Simulation summary

According to r²SCAN, Ti₂TaZn in P4/mmm has an electronic density of states near the Fermi level (within about 0.2 eV) of 1.261 states/eV per atom, a ⟨vF⟩ of 2.877 10⁵ m/s, a direction-averaged Drude plasma frequency of 4.584 eV, an ωp (basal plane) of 5.281 eV, a Drude plasma energy ħω_p along the c axis of 2.698 eV and a ρ × λ (directional average) of 8.211 10⁻¹⁶ Ω m².
At the OFR2 level, Zr2Ir in I4/mcm (+4.5% shear strain between [100] and [001]) shows an electronic density of states near the Fermi level (within about 0.2 eV) of 1.134 states/eV per atom, a strain energy of 4.592 meV atom⁻¹ and a τ of 1.618 GPa.
At the PBEsol level, L12 Pt3Sn in Pm-3m (-0.5% biaxial strain in the (111) plane) shows an electronic density of states near the Fermi level (within about 0.2 eV) of 0.308 states/eV per atom, a ⟨vF⟩ of 3.131 10⁵ m/s, a strain energy of 0.874 meV atom⁻¹ and a ⟨σ∥⟩ (tension positive) of -1.758 GPa.
According to rMS-RPBEl, CuAl4Si in R-3m (on the lattice of PtAl4Si) has an electronic density of states near the Fermi level (within about 0.2 eV) of 0.319 states/eV per atom.
At the r²SCAN level, CaAlSb in I4/mmm (on the lattice of CaMgSb) shows an electronic density of states near the Fermi level (within about 0.2 eV) of 0.508 states/eV per atom.
At the PBEsol level, W₂Mo₄RuAg in Pmmm shows an electronic density of states near the Fermi level (within about 0.2 eV) of 1.076 states/eV per atom.
According to v2-sregTM, SnSeTe in P-3m1 (+3% biaxial strain in the (0001) plane) (remark: doubtful) has an electronic density of states near the Fermi level (within about 0.2 eV) of 0.655 states/eV per atom.
At the r²SCAN level, Sc₃Sb₂Se in Immm shows an electronic density of states near the Fermi level (within about 0.2 eV) of 0.370 states/eV per atom.
At the TPSS level, L12 FePt3 in Pm-3m (-1.5% uniaxial strain along [110]) (remark: not the ground state) shows an electronic density of states near the Fermi level (within about 0.2 eV) of 1.022 states/eV per atom, a ⟨vF⟩ of 3.388 10⁵ m/s, a spin polarization near the Fermi level of -35.74 % and a maximum local spin moment of 3.259 μB. Experimentally, unstrained FePt3 (Pm-3m) has an ordered moment of 3.3 μB (for Fe, neutron diffraction).
At the r²SCAN level, ZrVMo in Imma shows an electronic density of states near the Fermi level (within about 0.2 eV) of 1.079 states/eV per atom, a direction-averaged Drude plasma frequency of 4.027 eV and a ρ × λ (directional average) of 10.16 10⁻¹⁶ Ω m².
According to PBEsol, Ni₂Al₃ in P6₃/mmc has an electronic density of states near the Fermi level (within about 0.2 eV) of 0.462 states/eV per atom, a G_Hill of 33.30 GPa, a Hill-averaged Young's modulus of 91.69 GPa, a single-crystal elastic constant C11 of 159.5 GPa, a single-crystal elastic constant C12 of 102.3 GPa and a single-crystal elastic constant C13 of 107.6 GPa. When Ni2Al3 (P-3m1) is measured, the Young's modulus is 229 GPa (nanoindentation).
At the r2SCAN+SOC level, TiMoRu in P4/nmm shows an electronic density of states near the Fermi level (within about 0.2 eV) of 0.705 states/eV per atom.
According to rVV10, Nb2PtS4Se2 in P3m1 has an electronic density of states near the Fermi level (within about 0.2 eV) of 0.534 states/eV per atom, a G_Hill of 26.38 GPa, a Hill-averaged Young's modulus of 66.28 GPa, a single-crystal elastic constant C11 of 134.9 GPa, a single-crystal elastic constant C12 of 36.58 GPa and a single-crystal elastic constant C13 of 19.73 GPa.
According to HSE06, Cd₂La₃In in P4/mmm (remark: doubtful: the average over energy may be far from the value at the Fermi level itself, and can even change the other way) has an electronic density of states near the Fermi level (within about 0.2 eV) of 0.911 states/eV per atom.
According to HSE03, W₂GeC in P6₃/mmc has an electronic density of states near the Fermi level (within about 0.2 eV) of 0.399 states/eV per atom, a G_Hill of 88.74 GPa, a Hill-averaged Young's modulus of 238.9 GPa, a single-crystal elastic constant C11 of 349.5 GPa, a single-crystal elastic constant C12 of 183.9 GPa and a single-crystal elastic constant C13 of 227.4 GPa.
According to r²SCAN, GeHgSeTe in P-6m2 has an electronic density of states near the Fermi level (within about 0.2 eV) of 0.078 states/eV per atom.
At the optB88-vdW level, HfAuCu₄ in F-43m (+2% biaxial strain in the (001) plane, other dimensions held) shows an electronic density of states near the Fermi level (within about 0.2 eV) of 0.507 states/eV per atom.
At the BEEF-vdW level, WB2 in R-3m shows an electronic density of states near the Fermi level (within about 0.2 eV) of 0.311 states/eV per atom.
At the HISS+SOC level, TiNi₅Al₄ in P4/mmm shows an electronic density of states near the Fermi level (within about 0.2 eV) of 0.354 states/eV per atom.
At the optB88-vdW level, PdAuNiSn₂ in P3m1 (+1% biaxial strain in the (10-10) plane) shows an electronic density of states near the Fermi level (within about 0.2 eV) of 0.406 states/eV per atom, a strain energy of 1.050 meV atom⁻¹ and a ⟨σ∥⟩ (tension positive) of 1.047 GPa.
At the optB88-vdW level, In₂PtAg in P4/mmm shows an electronic density of states near the Fermi level (within about 0.2 eV) of 0.323 states/eV per atom.
According to LDA, Sr₂CoO₂Cl₂ in I4/mmm has an electronic density of states near the Fermi level (within about 0.2 eV) of 0.842 states/eV per atom, a spin polarization near the Fermi level of -88.93 % and a maximum local spin moment of 1.926 μB.
According to SCAN, Zr₂CdZn₆ in P6/mmm has an electronic density of states near the Fermi level (within about 0.2 eV) of 0.476 states/eV per atom.
According to BLYP, Ta2CrRu in P4/mmm has an electronic density of states near the Fermi level (within about 0.2 eV) of 0.397 states/eV per atom and a ⟨vF⟩ of 3.643 10⁵ m/s.